DFT results

[DFT-PBEsol] MgZr2Ge (space group P4/mmm): directionally averaged resistivity–mean free path product = 10.76 10⁻¹⁶ Ω m², basal-plane resistivity scaling figure of merit (ρ0λ) = 10.38 10⁻¹⁶ Ω m², product of resistivity and electron mean free path along the c direction = 11.63 10⁻¹⁶ Ω m², Hill-averaged Poisson ratio = 0.297, vL (polycrystal) = 5.155 km s⁻¹, speed of sound (shear waves, polycrystal) = 2.768 km s⁻¹
[DFT (LDA)] La2Rh (space group R-3m), biaxial ε∥ = -2.4%, (0001) plane (remark: doubtful: it relaxed to a cell whose proportions differ from the given one's by over 8%): N(E) within ~0.2 eV of EF = 1.012 states/eV per atom, Fermi-surface average of vF = 3.943 10⁵ m/s, strain energy per atom = 5.759 meV/atom, average in-plane stress (tensile positive) = -1.227 GPa
[DFT-r2SCAN] GaAl3N3As (space group P3m1) (remark: without LO-TO splitting): highest optical phonon frequency at Γ = 724 cm-1
[DFT-HSE06] PtMn (space group P4/mmm), -1.6% uniaxial strain parallel to [001]: calculated Eg = 0.00 eV; vs expt.: unstrained PtMn (P4/mmm): band gap = 0 eV (metallic, no gap)
[DFT-HSE06] gallium orthovanadate (space group I-4), external pressure of 2 GPa: min. optical phonon freq. at Γ (imag. as negative) = 112.7 cm-1
[DFT-HSE06] AuAg2Zn (space group P4/mmm): incompressibility = 105 GPa
[DFT (LDA)] Ag2CuSnS4 (space group Fmm2): N(E) within ~0.4 eV of EF = 0.472 states/eV per atom
[PET-MAD-S 1.6 (machine-learned potential)] chalcopyrite zinc tin diarsenide: min. optical phonon freq. at Γ (imag. as negative) = 71.85 cm-1
[DFT-r2SCAN] In3Al4P4As3 (space group R3m): effective mass of electrons = 0.36 mₑ
[PET-OMat-S (machine-learned potential)] WMoPt2 (space group Pmmm): incompressibility = 272 GPa
[DFT (LDA)] elemental fluorine (space group R-3m), external pressure of 1 GPa (remark: without LO-TO splitting): highest optical phonon frequency at Γ = 987 cm-1
[PET-OMat-S (machine-learned potential)] VMoSi4C6 (space group P3m1): E_f = 0.03 eV per atom